Computed values

In2Al3P5 [Imm2] / HSE06@PBE / theoretical energy gap: 2.28 eV
YSc$_2$AlN$_4$ [P2/m, No. 10], neutral $\mathrm{Va_{Sc}}$ (site 2 of 2), 32-atom cell / PBEsol (remark: doubtful: the moment doesn't fit the electron count, so bands are partly filled on this k-mesh) / net spin magnetic moment per cell: 1.139 μB / maximum local spin moment: 0.141 μB
Hf$_3$S$_4$Se$_2$ [P$\bar{3}$m1, No. 164], $\mathrm{As_{S}}$ (site 1 of 2), 6.25% As / PBE+D3(BJ) / cell length a: 3.646 Å / unit cell dimension c: 17.40 Å / average nearest-neighbor distance at the 3-coordinate dopant site: 2.666 Å / volume change per atom: -0.748 %
Ga6Te3Se2S, sheet / PBE+D3(BJ) (remark: doubtful) / electron affinity (EA): 4.16 eV
Cd3ZnTe3Se [Amm2] / r2SCAN / hole conductivity effective mass (directional harmonic mean): 0.223 m_e / ΔE$_{mix}$ vs. Amm2 Cd$_3$ZnTe$_4$ and Amm2 Cd$_3$ZnSe$_4$: -1.552 meV/atom
orthorhombic GeS [Pnma] / rev-vdW-DF2 / volume: 20.9 Å³/atom [expt.: volume 20.54 Å³/atom (diffraction)]
IrPtGe$_2$(010) surface [Pmc2$_1$, No. 26], 12.5 Å film / PBEsol / work function φ: 4.93 eV
MgSn$_2$GeO$_4$ [Pm, No. 6], atomically thin sheet, 2 layers / PBEsol0 / theoretical energy gap: 2.90 eV
TiNiSi$_2$(001) surface [Pmmn, No. 59], 4.8 Å film / PW91 (remark: doubtful: it includes the strain energy of another functional's geometry) / specific surface energy: 1.01 J m⁻²
GaSe, $\mathrm{Hg_{Ga}}$ in a sheet, under -1% of biaxial strain in its plane, 5.56% Hg / PBEsol (remark: doubtful) / work function φ: 5.80 eV
AuCuSn2 [Imm2], (010) surface, 16.0 Å film / PW91 / density of states within about 0.2 eV of the Fermi energy: 0.451 states/eV per atom
SnSi5C6 [P3m1], N substituting for C (site 6 of 6), 1 in 24 / PBEsol / theoretical largest E$_g$ near the Fermi energy: 0.814 eV / theoretical E$_{LUMO}$ − E$_{HOMO}$: 0.000 eV
CdZnSSe [R3m], neutral Cd vacancy, 28-atom cell / PBEsol (remark: doubtful: the moment doesn't fit the electron count, so bands are partly filled on this k-mesh) / net spin magnetic moment per cell: 0.587 μB / maximum local spin moment: 0.099 μB
InGa$_5$Al$_2$P$_8$ [I$\bar{4}$, No. 82] / PBE / formation energy per atom: -0.44 eV atom⁻¹
In2B3AlAs6 [Cm] / PET-MAD-S 1.6 (machine-learned potential) / formation energy per atom: -0.02 eV atom⁻¹
WMoSi$_4$, (100)-cut slab, about 8 Å thick ({001} on the underlying tetragonal axes), with As for the outermost Si / RPBE / work function φ: 4.66 eV
LaRu$_2$P$_2$(101) surface [I4/mmm, No. 139], 3.8 Å film / PET-OMAD-S (machine-learned potential) / specific surface energy: 1.66 J m⁻²
3R-WS2 [R3m], sheet, 2 layers / LDA / hole conductivity effective mass (directional harmonic mean): 0.795 m_e
Fe$_3$Co$_2$(010) surface [Fmmm, No. 69], 5.9 Å film / r2SCAN (remark: doubtful: it includes the strain energy of another functional's geometry) / specific surface energy: 2.49 J m⁻²
HfPtGe$_2$(100) surface [Pmn2$_1$, No. 31], 7.7 Å film / PBE / mean nearest-neighbor separation: 2.616 Å / film thickness t from the outermost nuclear positions: 6.202 Å / minimum interatomic distance: 2.462 Å
Pa$_3$Sb$_4$ [I$\bar{4}$3d, No. 220], $\mathrm{Zr_{Pa}}$, 16.7% Zr / WC / density of states within about 0.4 eV of the Fermi energy: 2.080 states/eV per atom
Co3Pt [Pm-3m], (111) surface, 6.2 Å film / PBEsol / mean nearest-neighbor separation: 2.478 Å / film thickness t from the outermost nuclear positions: 4.186 Å / minimum interatomic distance: 2.448 Å
InAlPAs(11$\bar{2}$0) surface [R3m, No. 160], 4.1 Å film / HSE06 / valence band maximum below the vacuum level: 6.02 eV
InGa$_3$N$_2$As$_2$ [Fmm2, No. 42] / PET-OMat-S (machine-learned potential) / compression modulus: 86 GPa
RuNi, (100)-cut slab, about 8 Å thick ({111} on the underlying cubic axes) / PBE / work function φ: 5.15 eV
rock-salt BaTe(110) surface, 9.8 Å film / PBEsol / specific surface energy: 0.54 J m⁻²
BaZnF$_4$(010) surface [Cmc2$_1$, No. 36], 21.8 Å film / PBEsol / valence band maximum below the vacuum level: 7.26 eV
HfSiO4 [I41md] / PBEsol / density ρ: 7.395 g cm⁻³ / mean nearest-neighbor separation: 1.808 Å / cell length a: 6.381 Å / unit cell dimension c: 5.968 Å / average distance between Si and its 6 nearest neighbours: 1.843 Å / average distance between Hf and its 6 nearest neighbours: 2.050 Å [expt.: HfSiO4 (zircon type (hafnon), I41/amd): density 6.95 g/cm³ (synthetic)]
ferroelectric orthorhombic ZrO$_2$ / PBE / volume: 11.6 Å³/atom [expt.: volume 11.28 Å³/atom (diffraction)]
Cd$_2$SSe [P3m1, No. 156], neutral $\mathrm{Va_{Se}}$ (site 3 of 3), 36-atom cell, from the pure elements / MACE-MPA-0 (machine-learned potential) / ΔE$_f$: 2.77 eV
HfMoN$_2$(11$\bar{2}$0) surface [P$\bar{6}$m2, No. 187], 5.9 Å film / PET-MAD-S 1.6 (machine-learned potential) / specific surface energy: 2.54 J m⁻²
ZrWMo$_2$Si$_4$ [Pmm2, No. 25], $\mathrm{Ta_{W}}$, 1 in 4 / r2SCAN / substitution energy E$_{sub}$: -0.56 eV